Simulation summary

- hexagonal rubidium auride (space group P63/mmc): r2SCAN+rVV10 volume per atom 35.8 Å³ per atom [lab value: RbAu (Pm-3m): volume = 34.64 Å³/atom (diffraction)]
- Na6PbO5 (space group I4mm): DFT-r2SCAN largest Brillouin scattering figure of merit n⁷p²/ρv 38.6 10⁻⁹ m² s/kg, pressure derivative of the average refractive index (dn/dP) -4.34 10⁻³ per GPa, stress-optical constant C_max 4.42 per TPa, maximum acousto-optic figure of merit M_2 for longitudinal waves 1.38 10⁻¹⁵ s³/kg
- hexagonal lutetium silicide (Lu3Si5) (space group P-62m): DFT-r2SCAN magnetization M 0.00 Bohr magnetons per atom
- hexagonal intermetallic ThGa2 (space group P6/mmm): DFT-r2SCAN electrical resistivity due to phonon scattering at 300 K in the direction of highest conductivity, calculated with r²SCAN 18.83 micro-ohm cm, maximum-to-minimum directional resistivity ratio from the r²SCAN functional 1.6, phonon-limited resistivity at 77 K from the Ziman formula (r2SCAN) 4.21 micro-ohm cm, temperature coefficient of the phonon-limited resistivity at 300 K in r2SCAN 0.349 % per K, Drude mean free time of electrons at 300 K from the r2SCAN functional 27.6 fs, intraband plasma energy at the r2SCAN level 2.87 eV
- CsMgH3 (space group Pm-3m): DFT-HSE06 calculated energy band gap 2.84 eV
- K3CuW2O8 (space group C2/c), no spin: DFT-r2SCAN formation energy per atom -2.10 eV atom⁻¹
- trigonal NdCdOBr3 (space group P-3m1): DFT-r2SCAN formation energy per atom -2.09 eV atom⁻¹
- tetragonal radium tin oxide (Ra2SnO4) (space group I4/mmm): an optimally tuned hybrid (PBE-based, with a spin-orbit correction) calculated E_g^dir − E_g (optimally tuned hybrid) 0.31 eV
- L12 LuAl3 (space group Pm-3m): DFT-PBEsol resistivity of a square wire of width 8 nm at 300 K 25.7 micro-ohm cm
- cubic lithium strontium technetium hydride (LiSr2TcH6) (space group Fm-3m): r2SCAN+rVV10 ρ 4.32 g/cm³, energy above the lowest-energy combination of other phases -57 meV per atom, cohesive energy E_c 3.22 eV atom⁻¹
- hexagonal sodium tin phosphide (NaSnP) (space group P63mc), temperature: 300: Boltzmann equation in PET-MAD, on a structure that the potential relaxed and DFT didn't relative coherence contribution to the lattice thermal conductivity at 300 K (BTE, machine-learned potential) 1 %, relative weight of the four-phonon channel in the scattering of phonons that carry heat, from MLIP-based Boltzmann transport at 300 K 16 %, phonon mean free path at 50% cumulative lattice thermal conductivity at 300 K (BTE, machine-learning potential) 27.2 nm
- trigonal Th2AsN2 (space group P-3m1): r2SCAN+rVV10 volume per atom 20.6 Å³ per atom
- Sc2WO6 (space group P212121): PBEsol, of the electrons alone, at long wavelengths index of refraction (n) 2.333, optical anisotropy Δn 0.051
- BeSn(BO3)F (space group P3): DFT-HSE06 calculated direct gap E_g^dir 4.87 eV
- hexagonal intermetallic Zr6FeBi2 (space group P-62m): DFT-PBEsol ρ 8.81 g/cm³, Fermi-level density of states 1.00 per eV per atom
- hexagonal magnesium thioaluminate (space group P63mc): r2SCAN+rVV10 magnetization M 0.00 Bohr magnetons per atom
- cubic lithium antimonide (space group Fm-3m): DFT-r2SCAN formation energy per atom -0.73 eV atom⁻¹
- cubic intermetallic PdGa (space group Pm-3m): DFT-r2SCAN magnetization M 0.00 Bohr magnetons per atom
- cubic hafnium indium boride (Hf3InB) (space group Pm-3m): DFT-PBEsol ρ 11.63 g/cm³, Fermi-level density of states 0.50 per eV per atom
- trigonal zirconium sulfate (space group P-3m1), window: 700 1400: DFT-PBEsol position of the strongest Raman peak between 700 and 1400 cm⁻¹ 934 1/cm, Raman scattering efficiency of the strongest peak in the 700–1400 cm⁻¹ range 533.6 10⁻⁹ per cm and steradian, total Raman scattering efficiency in the 700–1400 cm⁻¹ range (excluding LO modes) 621.3 10⁻⁹ per cm and steradian, integrated intensity of the strongest Raman peak between 700 and 1400 cm⁻¹ relative to the whole spectrum 62 %, highest Γ-point phonon frequency without LO–TO splitting 1348 1/cm
- cubic sodium barium iridium hydride (NaBaIrH6) (space group F-43m): r2SCAN, for one domain at 0 K magnitude of the longitudinal piezoelectric coefficient d_33 along c 0.0 pC/N
- ThBe2H2 (space group P-3m1): DFT-r2SCAN calculated energy band gap 0.00 eV
- orthorhombic magnesium niobium oxide (MgNb2O4) (space group Pnnm): DFT-r2SCAN calculated direct gap E_g^dir 1.68 eV
- Ca2ZnN2 (space group I4/mmm): r2SCAN+rVV10 calculated E_P at the smallest direct gap 0.00 eV